Simulation summary

1. SnBiSbTe₄ (C2/m, no. 12), substitutional indium on the tin site, 1 in every 6 substituted: DFT (LDA) computed width of the largest electronic gap close to EF 0.207 eV, computed energy of the lowest unoccupied state relative to the highest occupied state 0.000 eV
2. BN (boron nitride) (Fmm2, no. 42), atomically thin sheet, layer count 4: rev-vdW-DF2 VBM depth below vacuum 5.86 eV
3. PtNiSi2 (Pmc21), (010) surface, 11.5 Å film: DFT (LDA) mean nearest-neighbor separation 2.298 Å, slab thickness d between the centres of the outermost atoms 10.18 Å, smallest interatomic separation 2.246 Å
4. CoSbS (cobalt antimony sulfide) (P2₁3, no. 198), substitutional chlorine on the sulfur site, 1 in every 8 substituted: rSCAN computed width of the largest electronic gap close to EF 0.666 eV, computed energy of the lowest unoccupied state relative to the highest occupied state 0.000 eV; vs measured: undoped CoSbS (pararammelsbergite type, Pbca): band gap 0.5 eV (thermal gap, from data above 600 K, resistivity vs temperature)
5. Ti₂Ni₂GeSi (Pmn2₁, no. 31): PET-OMat-S (machine-learned potential) E_f -0.74 eV per atom
6. W₃GeSi₅ (Fmm2, no. 42), substitutional indium on the silicon site (next to 3 Ge, 2 Si and 5 W), 1 in every 15 substituted: DFT (r2SCAN) near-Fermi-level density of states (DOS, window half-width ≈ 0.4 eV) 0.167 states/eV per atom
7. In3GaSe4 (P21/m), sheet, 1 layer: PBEsol+D3 (remark: doubtful) VBM depth below vacuum 6.04 eV
8. α-Sr2VO4 (I4/mmm), (001) surface, 19.2 Å film: DFT-PBE specific surface energy 0.60 J/m^2
9. In2GaAlO6 (P-6m2), neutral Al-on-In antisite, 30-atom cell, from the pure elements: DFT-PBEsol formation energy -3.01 eV
10. Pb₂SnI₆ (P3̄m1, no. 164): PBE+D3(BJ) unit-cell parameter a 4.528 Å, lattice parameter c 20.92 Å
11. AlNbO₄ (aluminum niobate) (Pnc2, no. 30), (010)-oriented surface, 6.9 Å thick film: DFT (LDA) (remark: doubtful: it includes the strain energy of another functional's geometry) specific surface energy 2.22 J/m^2
12. TaSiC2 (R3m), (11-20) surface, 6.4 Å film: DFT-PBEsol VBM depth below vacuum 4.30 eV
13. ordered ZnTe₀.₇₅Se₀.₂₅ (P4̄3m, no. 215): PBE+U computed band gap 1.02 eV
14. NbWSe₄ (Pmn2₁, no. 31): PBE+D3(BJ) near-Fermi-level density of states (DOS, window half-width ≈ 0.4 eV) 0.410 states/eV per atom
15. Sc₈CuAg₃Al₄ (Pm3̄m, no. 221): DFT (LDA) near-Fermi-level density of states (DOS, window half-width ≈ 0.4 eV) 0.852 states/eV per atom, enthalpy of mixing ΔH_mix from the Fm3̄m end members Sc₂CuAl and Sc₂AgAl -1.657 meV/atom
16. Mg₃Au, slab cut parallel to the (0001) plane, t ≈ 8 Å, outermost Mg atoms replaced with Ag: LDA+SOC computed band gap 0.00 eV
17. B1 gallium nitride, (001)-oriented surface, 10.7 Å thick film: WC specific surface energy 1.13 J/m^2
18. ordered Ge₀.₅Si₀.₅O₂ (C222₁, no. 20), (110)-oriented surface, 10.2 Å thick film: PBE+D3(BJ) computed minimum vertical band gap 4.048 eV
19. hexagonal cadmium telluride, substitutional bromine on the tellurium site, 1 in every 18 substituted: DFT-PBE computed width of the largest electronic gap close to EF 0.582 eV, computed energy of the lowest unoccupied state relative to the highest occupied state 0.000 eV; vs measured: CdTe (P63mc): band gap 1.47 eV (film, UV-Vis absorption)
20. AlSe (aluminum monoselenide) (C2/m, no. 12), neutral selenium interstitial, 36-atom supercell, Se-rich conditions: r²SCAN+D3(BJ) formation energy -0.42 eV
21. HAlO₂ (Pa3̄, no. 205), substitutional phosphorus on the oxygen site, 1 in every 16 substituted: DFT (r2SCAN) computed width of the largest electronic gap close to EF 2.326 eV, computed energy of the lowest unoccupied state relative to the highest occupied state 1.529 eV
22. Pt₂PBr (R3m, no. 160), atomically thin sheet, layer count 3: PBE+D3(BJ) mean nearest-neighbor separation 2.457 Å, thickness between the outermost atoms 16.49 Å, average spacing between adjacent layers 6.439 Å
23. MgZnO2 (P3m1), neutral Zn vacancy (site 1 of 3), 48-atom cell, from the pure elements: r²SCAN+D3(BJ) (remark: doubtful: it includes the strain energy of another functional's geometry) formation energy 6.10 eV
24. 1T-vanadium ditelluride (P3̄m1, no. 164), atomically thin sheet, layer count 2: PBE+D3(BJ) near-Fermi-level density of states (DOS, window half-width ≈ 0.2 eV) 0.669 states/eV per atom, spin polarization near the Fermi level -8.55 %, maximum site-projected spin moment 0.675 μB